Simulation summary

compound, symmetry, case, theory, remark, result, measured
Ba5SrSO5, Cm, -, r2SCAN, doubtful, hole effective mass m_h* harmonically averaged over directions 1.298 m0, -
Sc3Ru2In3, P31m, "neutral Sc vacancy, 24-atom cell", PBEsol, -, density of states within about 0.4 eV of the Fermi energy 0.732 states/eV per atom, -
Sr2Rh4Sn3Sb, C222, -, MS-PBEl, -, density of states within about 0.4 eV of the Fermi energy 0.547 states/eV per atom, -
InAlAsSb, Pmmn, "neutral antisite In on the As sublattice, 32-atom cell", PBEsol, -, density of states within about 0.4 eV of the Fermi energy 0.383 states/eV per atom, -
TaNbMoP3(010) slab, Amm2, 4.9 Å film, r2SCAN, "doubtful: the cells may differ in a second way, such as a distortion that only some of them made, so their differences needn't come from the stated change", E_surf 2.35 J/m2, -
BaSr2CaTe4, P2/m, -, GW (G0W0 from r²SCAN), -, calculated largest energy gap near the Fermi level 2.809 eV; calculated HOMO-LUMO energy gap ΔE_HL 2.809 eV, -
Ta2Pt9Al, P4/mmm, "neutral missing Pt atom (site 2 of 4), 24-atom cell", HISS, -, density of states within about 0.4 eV of the Fermi energy 0.352 states/eV per atom, -
cubic ZrC, -, "Rh substitutional on Zr, 1 in 16", r2SCAN, -, substitutional energy 4.66 eV, -
CaTiO3(10-11) slab, R-3, 17.4 Å film, PBEsol, -, calculated direct band gap 3.691 eV, "bulk CaTiO3 (orthorhombic perovskite, Pnma): smallest direct gap = 3.5 eV (Gamma-Gamma, approximate)"
CsRbAgSb, P2_1/m, "neutral missing Cs atom, 32-atom cell", vdW-DF2, -, total magnetic moment per cell 0.982 μ_B; largest single-site spin moment (m_max) 0.050 μ_B, -
thortveitite-type Y2Si2O7, -, -, PBEsol, -, "modulus of rigidity (Hill average) 59.49 GPa; Hill Young's modulus E_H 157.0 GPa; Poisson's ratio (Hill) 0.319; speed of sound (longitudinal, polycrystalline) 7.457 km s⁻¹; aggregate shear-wave velocity V_S 3.842 km s⁻¹; θ_D from elastic constants 545.3 K", "shear modulus = 65 GPa, Young's modulus = 188 GPa (beta (type C), ceramic, 300 K, nanoindentation), Poisson's ratio = 0.32"
Cr2As, P4/nmm, -, TASK, -, density of states within about 0.2 eV of the Fermi energy 1.044 states/eV per atom; spin polarization around the Fermi energy 57.95 %; largest single-site spin moment (m_max) 3.366 μ_B, "ordered moment = 0.4 μB (for Cr, neutron diffraction)"
AgCuAl3(11-20) slab, P-3m1, 8.4 Å film, SevenNet-l3i5 (machine-learned potential), -, E_surf 0.86 J/m2, -
Sr2PtSn6, P-3m1, -, HSE06, -, calculated band-gap energy 0.00 eV, -
ZnTe(100) slab, P4_2/mnm, 7.4 Å film, LDA, -, ionization potential 5.37 eV, ZnTe (F-43m): ionisation energy = 5.79 eV
CrZnSF5, P1, "Ga substitutional on Zn (4-fold site), 1 in 4", r2SCAN, "doubtful: the run may have ended in a false, metastable or unconverged electronic or spin state", calculated largest energy gap near the Fermi level 1.050 eV; calculated HOMO-LUMO energy gap ΔE_HL 1.050 eV, -
Ti3WCu2, P4/mmm, "Pd substitutional on Cu, 12.5% Pd", r2SCAN, -, density of states within about 0.4 eV of the Fermi energy 1.057 states/eV per atom, -
AgNi2Cu2, Fmm2, -, MACE-MPA-0 (machine-learned potential), -, mean atomic volume 12.8 Å3/atom, -
Ti6CO2, Pnnm, -, PBEsol, -, θ_D from elastic constants 636.9 K, -
chalcopyrite ZnSnAs2, I-42d, -, PET-MAD-S 1.6 (machine-learned potential), -, E_f -0.26 eV per atom, formation enthalpy = -58.6 kJ/mol
Pd2InSb, P2_1/c, -, SevenNet-l3i5 (machine-learned potential), without LO-TO splitting, ω_max(Γ) 172 cm-1, -
ordered Zr2.5Ti0.5Zn2, P4/mmm, -, PET-OMAD-S (machine-learned potential), doubtful: it relaxed to a cell whose proportions differ from the given one's by over 8%, incompressibility 102 GPa, -
Fe2PtNi, R-3m, "(10-10) surface, 6.8 Å film", r2SCAN, -, calculated band-gap energy 0.00 eV, -
TiTaRu6, P4/mmm, "neutral C interstitial, 32-atom cell", r2SCAN, -, density of states within about 0.4 eV of the Fermi energy 0.958 states/eV per atom, -
D88 Zr5Si3, -, "Ag substitutional on Zr (8-fold site), 1 in 20", r2SCAN, -, density of states within about 0.4 eV of the Fermi energy 0.518 states/eV per atom, -
Nb4AlC2P, P-6m2, -, r2SCAN, -, mean atomic volume 14.2 Å3/atom, -
InTeS(110) slab, Cmcm, 11.3 Å film, SevenNet-0 (machine-learned potential), -, E_surf 0.34 J/m2, -
Sc3HfPd4, R-3m, "Zr substitutional on Hf, 1 in 4", HSE06, -, density of states within about 0.4 eV of the Fermi energy 0.534 states/eV per atom, -
YCuSnS3, Ama2, "Zn substitutional on Cu, 1 in 6", HSE06, -, calculated largest energy gap near the Fermi level 2.087 eV; calculated HOMO-LUMO energy gap ΔE_HL 0.000 eV, -
RuZn4(110) slab, I4/m, 4.4 Å film, MACE-MPA-0 (machine-learned potential), -, E_surf 0.92 J/m2, -
TiTaNbMo6(110) slab, Fmm2, 8.6 Å film, HSE06, doubtful: it includes the strain energy of another functional's geometry, E_surf 3.14 J/m2, -
ZrRh2(100) slab, Pnma, 11.1 Å film, HSE06, doubtful: it includes the strain energy of another functional's geometry, E_surf 2.17 J/m2, -